Computed values

## Sr₆SnPbNF in F-43m
DFT-r2SCAN results
volume per atom: 28.6 Å^3/atom

## hafnium germanate in I4₁/a, biaxial ε∥ = -1.2%, (001) plane
AM05 results
volume per atom: 10.2 Å^3/atom
experimental value: unstrained HfGeO4 (I41/a): volume = 10.34 Å³/atom (diffraction)

## Au2AgZn in P4/mmm, at 8 GPa
DFT-r2SCAN results
volume per atom: 15.6 Å^3/atom

## Ag2MgSiTe4 in I-42m
DFT-r2SCAN results
volume per atom: 31.3 Å^3/atom

## NaLiSeO4 in I-4
MACE-MPA-0 (machine-learned potential) results
volume per atom: 15.5 Å^3/atom

## Cd4HgTe5 in R3m
Stillinger-Weber (force field) results
volume per atom: 33.9 Å^3/atom

## SrAg₅ in F-43m, 1.5 GPa
DFT (LDA) results
volume per atom: 19.0 Å^3/atom
experimental value: SrAg5 (P6/mmm) at ambient pressure: volume = 21.29 Å³/atom (diffraction)

## CaMgSn in P6₃mc
DFT-PBEsol results
volume per atom: 25.9 Å^3/atom
experimental value: CaMgSn (Pnma): volume = 26.68 Å³/atom (diffraction)